First-principles data

crystal  symmetry  case  method  remark  result  measured
MnP-type PtGe  Pnma  (001)-plane biaxial strain: -3.6%, cell clamped out of plane  LDA  -  calculated electronic band gap 0.00 eV  unstrained PtGe (Pnma): band gap = 0 eV (a metal, no gap)
Na2SnO2  P212121  -  SevenNet-l3i5+D3(BJ) (machine-learned potential)  -  atomic volume 16.2 Å³ per atom  -
Ga₆Te₃SeS₂  -  2D slab  LDA  doubtful  E_vac − E_CBM 4.32 eV  -
NiCu₄  R-3m  -  LDA  -  DOS near E_F (about ±0.2 eV) 0.472 states/eV per atom  -
D019 Ti3Sn  P63/mmc  at 12 GPa  PBEsol  -  a 5.675 angstrom; lattice parameter c 4.582 angstrom; crystal density 6.816 g/cm^3; mean nearest-neighbour distance 2.804 angstrom; shortest Sn nearest-neighbour distance 2.831 angstrom; longest Sn–neighbour distance in the first coordination sphere 2.838 angstrom  Ti3Sn (P63/mmc) at ambient pressure: density = 6 g/cm³; Ti3Sn (hexagonal D0_19, P63/mmc) at ambient pressure: a = 5.916, c = 4.764 Å (literature value)
Sc₄Fe₂InAl  Pmmm  (010) in-plane biaxial strain of -2.4%  PBE  -  a 3.140 angstrom; lattice parameter b 6.545 angstrom; lattice parameter c 6.834 angstrom; crystal density 5.124 g/cm^3; mean nearest-neighbour distance 2.761 angstrom; shortest Fe nearest-neighbour distance 2.676 angstrom  -
Ta2Nb4C3  C2/m  C2/m order with 39% unlike pairs  r²SCAN  -  atomic volume 14.0 Å³ per atom  -
chalcopyrite ZnSiAs2  I-42d  -  LDA  -  lowest zone-center optical phonon frequency (negative if imaginary) 74.48 1/cm  -
HfZr₂TiO₈  I-42m  -  SevenNet-0+D3(BJ) (machine-learned potential)  -  atomic volume 11.0 Å³ per atom  -
8H-ZnS  -  (0001) in-plane biaxial strain of +2.4%  r²SCAN  -  direction-averaged hole mass m_h (harmonic mean) 0.419 m_e; energy relative to the unstrained structure 10.92 meV/atom; ⟨σ_∥⟩ (tension positive) 3.665 GPa  unstrained ZnS (phase not stated): hole mass = 0.58 m_e (300 K, zincblende and wurtzite not distinguished)
Mg₂PbSn₂S₅  I4/mmm  (001)-plane biaxial strain: +2%, cell clamped out of plane  PBE  doubtful: the gap is so narrow that the bands may be inverted  electron effective mass 0.15 m_e  -
PbO  P4₂/mmc  -  PET-OMat-S (machine-learned potential)  -  K_0 55 GPa  PbO (massicot, Pbcm): bulk modulus = 23 GPa (compression)
WMoSe2Te2  P-6m2  +1% biaxial strain in the (0001) plane  rev-vdW-DF2  -  a 3.446 angstrom; lattice parameter c 13.55 angstrom; crystal density 8.258 g/cm^3; mean nearest-neighbour distance 2.646 angstrom; shortest Se nearest-neighbour distance 2.577 angstrom; longest Se–neighbour distance in the first coordination sphere 2.577 angstrom  -
ordered W₀.₅Mo₀.₅S₂  Pmma  -  r2SCAN+rVV10  -  atomic volume 18.1 Å³ per atom  -
ordered Cd₀.₂₅Zn₀.₇₅S  P3m1  (10-10) in-plane biaxial strain of +1.5%  r2SCAN+D4  -  atomic volume 21.0 Å³ per atom  -
InAuO  P4/mmm  -  PBEsol  -  DOS near E_F (about ±0.2 eV) 0.344 states/eV per atom  -